First-principles data

Experimentally, Ag (Fm-3m) has a work function of 4.64 eV. At the BEEF-vdW level, a (101̄1) slab of hcp silver (space group P6₃/mmc) (slab thickness = 4.4 Å) shows a work function of 4.67 eV.

According to DFT (PBEsol), intermetallic TiTaCo₂Ni₄ (space group Pmm2) has a density of states within about 0.4 eV of the Fermi level of 0.957 states/eV per atom, a spin polarisation near the Fermi level of -34.59 % and a largest spin moment on one atom of 1.049 μB.

At the r2SCAN meta-GGA level, intermetallic Y₂PdAu₃Al₄ (space group P4̄m2) shows a lattice constant a of 4.283 Å and a lattice constant c of 10.45 Å.

Measurements on SrTiO3 (cubic perovskite, Pm-3m) find an ionisation energy of 7.5 eV ((001) face, photoelectron spectroscopy). According to HSE06 hybrid DFT, the (10-11) surface of SrTiO3 (space group R-3) (8.9 Å film) has an ionization potential of 5.49 eV.